Calculated properties

Mg4Zn3Ga [P4/mmm] by r²SCAN+SOC => volume 17.7 Å³/atom
HfS2 [C2/m] by r2SCAN => static permittivity 29.9; vs experiment: HfS2 (CdI2 type, P-3m1): static permittivity 23.1 (in the basal plane, 298 K, from oscillator fit to reflectance, infrared reflectance)
rocksalt TaC, (110) biaxial strain, ε_∥ = +1.6%, ε_⊥ = 0 by rev-vdW-DF2 => density of states within about 0.2 eV of the Fermi level 0.323 states/eV per atom, mean Fermi velocity 9.324 10⁵ m/s, energy relative to the unstrained cell 13.38 meV/atom, mean in-plane stress, positive in tension 11.75 GPa
Ta-Ir-Cu-Al compound TaIrCuAl [F-43m, #216] by HSE06 => calculated band gap 0.78 eV
LiNaGeF₆ [P312, #149] by PET-MAD-S 1.6 (machine-learned potential) => shear modulus (Hill average) 23.13 GPa, Young's modulus (Hill average) 57.98 GPa, elastic constant C11 83.23 GPa, elastic constant C12 29.87 GPa, elastic constant C13 21.57 GPa, elastic constant C33 52.22 GPa
MnGe [P213], at 15 GPa by r2SCAN => volume 12.3 Å³/atom
SrLa₂S₂F₄ [I4/mmm, #139], (001) biaxial strain, ε_∥ = +1%, ε_⊥ = 0 by PBEsol => lowest optical phonon at the zone centre (negative if imaginary) 70.44 cm⁻¹
WHf3Se8 [P-6m2] by rSCAN => density of states within about 0.4 eV of the Fermi level 0.211 states/eV per atom
Sc2O3 [P-421c] by HSE06 => calculated band gap 5.78 eV; vs experiment: Sc2O3 (Ia-3): band gap 6.3 eV
CsZnInBr2Cl4 [C2] by LDA (remark: doubtful) => hole mass (harmonic mean over directions) 2.620 m_e
LaZn2GaGe [Imm2] by r2SCAN => phonon-limited resistivity at 300 K 36.0 μΩ cm
La-Mn-Ga compound LaMn₂Ga₂ [I4/mmm, #139] by r²SCAN+rVV10 (remark: not the ground state) => volume 20.3 Å³/atom
CsKH₂O₂ [P1, #1] by SevenNet-0 (machine-learned potential) => volume 17.4 Å³/atom
La-Ta-Ir compound LaTa₂Ir₂ [I4/mmm, #139] by HSE06 => elastic constant C33 208.0 GPa, elastic constant C44 54.09 GPa, Poisson's ratio (Hill average) 0.330, longitudinal speed of sound in a polycrystal 4.223 km/s, transverse speed of sound in a polycrystal 2.126 km/s, elastic Debye temperature 256.8 K
NbSe3S8 [C2] by r²SCAN+D3(BJ) => density of states within about 0.4 eV of the Fermi level 0.447 states/eV per atom, highest zone-centre vibration of the computed cell 401.8 cm⁻¹
Ag₂HgSnS₃Se [Cm, #8], uniaxial strain ∥ [010]: -1% by AM05 => calculated band gap 0.00 eV